Simulation summary

Task: estimate the MS2 result for Zn3S2Te [I-4m2].
Answer: calculated smallest direct gap 1.427 eV

Task: estimate the PBE0-1/3 result for orthorhombic CdHg₂Zn₃Te₆ [Pmm2].
Answer: calculated smallest direct gap 2.346 eV

When Ba2OTe (P4/nmm) is measured, the optical gap is 2.93 eV (for light polarised perpendicular to c, at an unstated temperature, by optical absorption, on a thin flake of a single crystal).
Task: estimate the M11-L result for Ba2OTe [P4/nmm] (+3% shear strain between [001] and [100]).
Answer: calculated smallest direct gap 2.244 eV

Q: What does r2SCAN meta-GGA give for rhombohedral Mg₄ZnSe₅ [R3m] (1.5 GPa)?
A: The calculated smallest direct gap is 2.646 eV.

Task: estimate the DFT-LDA result for tetragonal HfZrN₂O [I4mm] (ε_[110] = +1%, uniaxial).
Answer: calculated smallest direct gap 1.861 eV

Task: estimate the PBE0 result for In2GaN3 [P3m1].
Answer: calculated smallest direct gap 1.577 eV

Q: What does HSE06 hybrid DFT give for monoclinic SrPbCdO₂Cl₂ [Cm]?
A: The calculated smallest direct gap is 3.993 eV.

Q: What does B3LYP give for cubic Mg₂FeH₆ [Fm3̄m] (10 GPa)?
A: The calculated smallest direct gap is 4.685 eV.

Q: What does WC give for orthorhombic Na₂ZnSiS₂Se₂ [Fmm2]?
A: The calculated smallest direct gap is 1.435 eV.

Q: What does SCAN give for tetragonal Sr₂OTe [P4/nmm]?
A: The calculated smallest direct gap is 2.357 eV.

Task: estimate the PBEsol0 result for tetragonal MgCdTe₂ [P4̄m2] (+3% (001) biaxial strain, out-of-plane dimension fixed).
Answer: calculated smallest direct gap 2.539 eV

Q: What does MS2 give for cubic TaPtGa [F4̄3m] (ε_[110] = +2%, uniaxial)?
A: The calculated smallest direct gap is 0.923 eV.

Task: estimate the AK13 result for Rb2Ca2SbBi [P4mm] (on the lattice of K2Ca2SbBi).
Answer: calculated smallest direct gap 2.807 eV

Task: estimate the GW (G0W0 from HSE06) result for ScInSe2 [P63/mmc] (-1% biaxial strain in the (0001) plane).
Answer: calculated smallest direct gap 2.322 eV

Task: estimate the AM05 result for Y2C3N6 [C2/m] (+2.4% biaxial strain in the (001) plane, other dimensions held).
Answer: calculated smallest direct gap 2.645 eV

In the lab, GeSe2 (P21/c) shows a band gap of 2.5 eV (crystalline).
Q: What does DD-r²SCANH give for orthorhombic GeSe₂ [C222₁]?
A: The calculated smallest direct gap is 2.394 eV.